Simulation summary

With r²SCAN, we obtain for a (10-10)-oriented MgZn2-type ZrRe2 surface (thickness t = 13.7 Å) a work function of 3.88 eV.

With r²SCAN, we obtain for a (010) film of MgIn2 (about 9 Å thick ({001} on the underlying tetragonal axes), with Cd for the outermost In) a work function of 3.80 eV.

With PBEsol, we obtain for the (100) surface of NiCu2 in Immm (3.7 Å film) a work function of 4.60 eV.

With PBEsol, we obtain for the (001) surface of CrGeTe2 in Pnnm (8.1 Å film) a work function of 4.34 eV.

With PBEsol, we obtain for a (100)-oriented Cu2 Nb1 Ti1 surface in P2/m (thickness t = 9.6 Å) a work function of 3.89 eV.

With PBE+D3(BJ), we obtain for a sheet of ZrSnSe4 in P2/m (2 layers) a work function of 5.82 eV.

With PBEsol, we obtain for the (001) surface of W3Ge2Si4 in C2/m (4.5 Å film) a work function of 4.81 eV.

With r²SCAN, we obtain for a (110)-oriented β1-Cu3Al surface in Fm-3m (thickness t = 8.3 Å) a work function of 4.71 eV.

Calculations on the (0001) surface of Ni2In3 in P-3m1 (16.1 Å film) with r²SCAN yield a work function of 4.30 eV.

Calculations on a (100)-oriented Ti1 W3 surface in C2/m (thickness t = 8.9 Å) with LDA yield a work function of 4.64 eV.

With PBE, we obtain for a (001)-oriented Al4 Ni3 surface in C2/m (thickness t = 13.7 Å) a work function of 4.39 eV.

Calculations on a (001)-oriented orthorhombic palladium monosilicide surface (thickness t = 9.1 Å) with PBEsol yield a work function of 4.74 eV.

With PBE, we obtain for a (100)-oriented Co1 Ni1 Si2 Ti2 surface in Pmn21 (thickness t = 5.5 Å) a work function of 4.47 eV.

With PBE, we obtain for a (11-20)-oriented Co1 Ge6 Ni1 Ru1 surface in P3m1 (thickness t = 6.1 Å) a work function of 4.58 eV.

Calculations on the (0001) surface of WSn2 in P6222 (12.5 Å film) with HSEsol (remark: doubtful: the k-mesh, or the interpolation on it, may be too coarse) yield a work function of 4.25 eV.

Measurements on the (110) surface of Au (Fm-3m) find a work function of 5.37 eV (fcc, (110) face). With r²SCAN, we obtain for the (110) surface of Au (gold) (thickness t = 22.9 Å) a work function of 5.00 eV.